Simulation summary

When the (101̄0) face of 2H-gallium antimonide (slab thickness = 3.7 Å) is calculated with DFT-PBEsol, the average nearest-neighbor distance is 2.616 angstrom, the vertical distance between the film's topmost and bottommost nuclei is 2.041 angstrom and the smallest interatomic separation is 2.616 angstrom.
When Sc3InN4 in Pmmm is calculated with DFT (LDA), the lattice parameter along the a axis is 3.173 angstrom, the b lattice parameter is 4.482 angstrom and the unit-cell edge length c is 6.308 angstrom.
When a (0001) thin film of Sb (antimony) (approx. thickness 15 Å, Sn instead of the outermost Sb) is calculated with DFT (LDA), the calculated band gap Eg is 0.0 eV.
We ran DFT-PBE on La8 O4 S5 Se3 in P1 (remark: doubtful: it includes the strain energy of another functional's geometry) and found that its mixing enthalpy with respect to P21/c La₂OSe₂ and P21/c La₂OS₂ is 9.370 meV per atom.
We ran vdW-DF-cx on rhombohedral graphite (C) in R-3m (under -0.75% of biaxial strain in the (0001) plane) and found that its calculated E_LUMO − E_HOMO is 0.000 eV.
We ran WC on the (112̄0) face of Cd1 Sn1 Te2 in R3̄m (slab thickness = 8.7 Å) (remark: doubtful: the gap is so narrow that the bands may be crossed or inverted) and found that its calculated band gap Eg is 0.1 eV.
We ran HSE06@PBE on a (11-20) film of CdZnTe2 (about 9 Å thick ({110} on the underlying cubic axes)) and found that its E_vac − E_VBM is 5.7 eV.
When In4Y2ScAlN8 in P3m1 is calculated with RPBE (remark: doubtful: it includes the strain energy of another functional's geometry), the mixing enthalpy with respect to P3m1 In₂YAlN₄ and P3m1 In₂YScN₄ is 4.061 meV per atom.
We ran DFT-PBE on a neutral native oxygen interstitial in alpha-cristobalite germanium dioxide (supercell of 24 atoms) and found that its calculated largest Eg near the Fermi energy is 2.553 eV and its calculated E_LUMO − E_HOMO is 2.553 eV. Experimentally, undoped GeO2 (rutile, P42/mnm) has a band gap of 4.68 eV (10 K, optical absorption).
We ran hybrid DFT (HSE06) on Ba2 O6 Sn1 Ti1 in P4mm and found that its calculated band gap Eg is 3.7 eV.
When the (010) face of TiSi (titanium monosilicide) in Cmmm (slab thickness = 10.3 Å) is calculated with DFT (r2SCAN), the vacuum work function is 3.7 eV.
When Li6 Na1 Sc1 in R3̄m is calculated with PET-OMat-S (machine-learned potential) (remark: without LO-TO splitting), the highest optical phonon frequency at Γ is 318 1/cm.
We ran DFT-PBEsol on a (0001) thin film of Al2 Mg1 (film thickness ~7 Å, {111}-oriented with respect to the parent cubic axes, In in place of the outermost Al) and found that its average nearest-neighbor distance is 2.960 angstrom, its out-of-plane distance between the outermost atoms is 5.341 angstrom and its distance from a substituent to the closest unsubstituted atom of the slab is 3.171 angstrom.
When Ca1 O6 Pb1 Ti1 Zr1 in Pm is calculated with DFT-PBEsol, the volumetric mass density is 6.014 g/cc, the average nearest-neighbor distance is 2.012 angstrom, the lattice parameter along the a axis is 4.308 angstrom, the b lattice parameter is 3.928 angstrom, the unit-cell edge length c is 7.870 angstrom and the conventional unit cell angle β is 90.22 deg.
When the (100) surface of TiO2(B) in C2/m (5.8 Å film) is calculated with DFT-PBEsol, the average nearest-neighbor distance is 1.843 angstrom, the vertical distance between the film's topmost and bottommost nuclei is 5.759 angstrom and the smallest interatomic separation is 1.734 angstrom.
We ran revPBE+D3(BJ) on a lead atom occupying an aluminum lattice site (3-fold site) in Al1 Ga1 N1 P1 in P3m1 (substituted fraction x = 1/8) (remark: doubtful) and found that its net spin magnetization integrated over the cell is 0.000 Bohr magnetons and its largest local spin magnetic moment μ_spin is 0.000 Bohr magnetons.